## In₂Ga₂SeTe₃ [Pmm2], pressure: 1.5 GPa
PBEsol results
computed E_g: 0.00 eV

## NbMo₃S₈ [Imm2], ε_[100] = -2.4%, uniaxial
LDA results
E(ε) − E(0): 7.204 meV atom⁻¹
uniaxial stress σ (positive in tension): -5.659 GPa

## Fe₅CoB₆ [Amm2]
PBE results
formation energy from the elements: -0.37 eV per atom

## ScRh [Pm3̄m], in the unit cell of YRh
r²SCAN results
remark: doubtful
average Fermi velocity: 4.636 10⁵ m/s

## Hf₂TiSe₆, two-dimensional crystal, +2% in-plane uniaxial strain perpendicular to the shortest lattice vector, other dimensions fixed
LDA results
electronic DOS in a window of about ±0.2 eV centered on the Fermi energy: 0.108 states/eV per atom

## paraelectric LiNbO3 [R-3c], at 4 GPa
PET-OMAD-S (machine-learned potential) results
V/N: 10.3 Å^3/atom
lab value: LiNbO3 (R-3c) at ambient pressure: volume = 10.29 Å³/atom (diffraction)

## indium monosulfide [P6̄m2]
PBE+D3(BJ) results
V/N: 26.2 Å^3/atom
lab value: InS (Pnnm): volume = 23.29 Å³/atom (diffraction)

## HfCoGa [P6̄2m], -1.5% (101̄0) biaxial strain
PBEsol results
V/N: 14.4 Å^3/atom